DFT results

## rocksalt gallium(II) telluride, -3% uniaxial strain along [111], other dimensions held
PET-OMat-S (machine-learned potential) results
remark: without LO-TO splitting
highest zone-center phonon frequency: 87 cm-1
observed: unstrained GaTe (monoclinic layered, C2/m): highest zone-centre phonon 280 cm⁻¹ (300 K, Raman spectroscopy)

## Pb3S2BrCl [#8]
HSE06 results
calculated smallest direct gap: 2.135 eV

## CuAlSn2O6 (copper aluminum tin oxide) [#146]
SevenNet-0 (machine-learned potential) results
bulk modulus: 145 GPa

## SnGeSi [#12], -2.4% biaxial strain in the (100) plane
r2SCAN results
volume: 24.6 Å³/atom

## Ba2ScTaO6 (barium scandium tantalum oxide) [#123]
SOGGA results
static dielectric constant: 62.3

## Hg5S2Se3 [#160]
PBEsol results
bulk modulus: 54 GPa

## CuIrS2 (copper iridium sulfide) [#11]
r2SCANh results
remark: doubtful
volume: 18.3 Å³/atom

## LaFe2Al [R-3m]
r2SCAN results
remark: without LO-TO splitting
highest zone-center phonon frequency: 370 cm-1

## Mg2HfTiN4 (magnesium hafnium titanium nitride) [#10]
mBJ results
hole mass (harmonic mean over directions): 0.522 m_e

## SnPtS2TeSe [#12], -2.4% uniaxial strain along [010]
rVV10 results
calculated band gap: 0.18 eV

## Cs2HgClBr3 [Immm], +0.5% biaxial strain in the (100) plane
r2SCAN results
remark: without LO-TO splitting
highest zone-center phonon frequency: 181 cm-1

## AlSiTe3 [#12], +1% biaxial strain in the (001) plane
r2SCAN+rVV10 results
volume: 29.7 Å³/atom

## Sr2GaO3H [I4mm]
r2SCAN+D3(BJ) results
mean electronic relative permittivity: 3.772
long-wavelength refractive index (mean over directions): 1.942
birefringence (extraordinary less ordinary index): -0.004

## Sc-Zn-Al compound Sc3ZnAl2 [#123], +3% biaxial strain in the (110) plane
r2SCAN results
lowest optical phonon at the zone centre (negative if imaginary): 110.8 cm⁻¹

## Sn4S5 (tin sulfide) [#87], +2.4% biaxial strain in the (110) plane
r2SCAN results
lattice constant c: 5.721 Å
density: 4.649 g/cm³
mean distance to the nearest neighbour: 2.669 Å
shortest distance from Sn to its first shell of neighbours: 2.649 Å
longest distance from Sn to its first shell of neighbours: 3.064 Å
strain normal to the (110) plane: -1.887 %

## Mo8SiGe3 [P422]
r2SCAN+SOC results
volume: 15.1 Å³/atom